Computed values

r2SCAN+rVV10 gives pyrite-type manganese diselenide a Mn spin moment of 4.31 μB. Measurements on it find an ordered moment of 5 μB (pyrite, for Mn).
HSEsol predicts that tetragonal bismuthyl bromide has a mean atomic volume of 21.0 A^3/atom. When BiOBr (P4/nmm) is measured, the volume is 20.64 Å³/atom (diffraction).
B3LYP gives calcite-type cadmium(II) carbonate an effective isotropic shear modulus μ of 34.8 GPa, a polycrystalline elastic modulus E of 93.1 GPa, a Poisson's ratio of a randomly oriented polycrystal of 0.337, an elastic constant C11 of 176 GPa, an elastic constant C12 of 88.1 GPa and an elastic constant C13 of 69.0 GPa.
HSEsol predicts that Heusler Ni2TiGa has a lattice parameter a of 5.779 Å. In the lab, Ni2TiGa (Fm-3m) shows a = 5.88 Å (diffraction).
HSEsol predicts that CDP in P2_1/m, #11 has a compression modulus of 25 GPa.
MS2 predicts that ScPd in Pm-3m has an E_f of -0.87 eV per atom. Experimentally, it has a formation enthalpy of -179 kJ/mol, or -0.926 eV/atom.
r2SCANh predicts that Sr2(VO)3(SeO3)5 in Pnma has a mean atomic volume of 14.5 A^3/atom. Experiment gives it a volume of 14.57 Å³/atom (293 K, diffraction).
r2SCANh gives B1 rubidium iodide a compression modulus of 11 GPa. Experiment gives it a bulk modulus of 11 GPa (polycrystal, 298 K).